DFT results

monoclinic InSc3O6 in Cm, no. 8
functional: HSE
theoretical electronic band gap: 5.32 eV

orthorhombic CuGaSeTe in I212121, no. 24, +3% equibiaxial strain in (001)
functional: revPBE
theoretical electronic band gap: 0.00 eV
measured: CuGaSeTe (I-42d): band gap = 1.5 eV (film, optical transmittance and reflectance)

SnGe15 in P3m1
functional: HSEsol
theoretical electronic band gap: 0.00 eV

H2SnMoO6 in R-3
functional: HSE06@PBE
theoretical electronic band gap: 3.17 eV

c-BN
functional: PBE0@PBE
theoretical electronic band gap: 6.49 eV
measured: band gap = 6.1 eV (zinc blende, indirect)

orthorhombic MnCo7 in Cmm2, no. 35
functional: GGA-PBE
theoretical electronic band gap: 0.00 eV

orthorhombic GaAl3P4 in Pmm2, no. 25
functional: GGA-PBEsol
theoretical electronic band gap: 0.00 eV

hieratite (K2SiF6), +3% [111] uniaxial strain, lateral dimensions fixed
functional: HSEsol
theoretical electronic band gap: 9.59 eV
measured: unstrained K2SiF6 (Fm-3m): optical gap = 9.6 eV (powder, 7.3 K, exciton peak in synchrotron VUV luminescence excitation spectrum)

alpha-AlPO4, -1% equibiaxial strain in (0001)
functional: HSE06@PBE
theoretical electronic band gap: 7.42 eV
measured: unstrained AlPO4 (phase not stated): optical gap = 8.1 eV

3R-CuInO2
functional: LDA
theoretical electronic band gap: 0.56 eV

cubic SrTl in Pm-3m, no. 221, -1.2% equibiaxial strain in (001)
functional: r²SCAN
theoretical electronic band gap: 0.00 eV

GeSi3 in R3m, +1.2% biaxial strain in the (0001) plane
functional: GW (G0W0@PBE)
theoretical electronic band gap: 0.95 eV